Computed values

compound; space group; case; experimental value; theory; V/N [Å³/atom]
NiFe2Co; I4/mmm; -; -; MACE-MPA-0 (machine-learned potential); 11.5
PdSb; Fm-3m; -; PdSb (P63/mmc): volume = 20.10 Å³/atom (diffraction); LAK; 22.7
Al2NP; P3m1; -; -; r2SCAN; 15.0
SiC; P63mc; +0.8% biaxial strain in the (0001) plane; unstrained SiC (R3m): volume = 10.36 Å³/atom (diffraction); GFN1-xTB (tight binding); 11.4
Co2NiSi6; P-3m1; at 8 GPa; -; SevenNet-0 (machine-learned potential); 12.4
MgCd2Hg3Se6; P3m1; -; -; r2SCAN; 28.8
La2RhIn8; P4/mmm; -; volume = 24.77 Å³/atom (293 K, diffraction); r2SCAN; 25.3
TiZr2Ta5Si4; Cmm2; -; -; LDA; 16.0
HfSiO4; I41/amd; -; volume = 10.73 Å³/atom (diffraction); WC; 10.7
Pb2ZrTiO6; P4mm; -; -; SevenNet-l3i5+D3(BJ) (machine-learned potential); 13.8
CsScPBr; R3m; -; -; MACE-MPA-0 (machine-learned potential); 30.9
Cd6SeTe5; P-3m1; -; -; PBE; 28.0
wurtzite SiGe; P63mc; uniaxial strain ∥ [11-20]: +1.2%; -; Tersoff (force field); 21.4
W4TaSi7; Amm2; at p = 4 GPa; -; PBEsol; 13.8
CuO; P42/mmc; (001) in-plane biaxial strain of -0.75%; unstrained CuO (C2/c): volume = 10.13 Å³/atom (diffraction); PET-OMAD-S (machine-learned potential); 10.6
SnGeC8; R3m; -; -; SevenNet-0 (machine-learned potential); 8.0
A-type Y2O3; P-3m1; +0.5% biaxial strain in the (0001) plane; unstrained Y2O3 (Ia-3): volume = 14.89 Å³/atom (diffraction); revPBE; 14.1
Hf3ZrO8; P-4m2; -; -; SevenNet-l3i5 (machine-learned potential); 11.4
LaAlO3; I4/mcm; uniaxial strain ∥ [001]: -1.5%; unstrained LaAlO3 (Pm-3m): volume = 11.11 Å³/atom (diffraction); PBE; 11.1
Ag2InGaTe4; I-4; -; -; PBEsol; 31.4
Ca2BiTaO6; P4/mmm; -; -; SevenNet-0 (machine-learned potential); 15.1
Pb2NbSnO6; P4/mmm; -; -; MACE-MPA-0 (machine-learned potential); 14.0
Ga5P2As3; R3m; uniaxial strain ∥ [11-20]: +0.75%; -; PBEsol; 21.7
NbSiC2; P63mc; at p = 4 GPa; -; rVV10; 12.4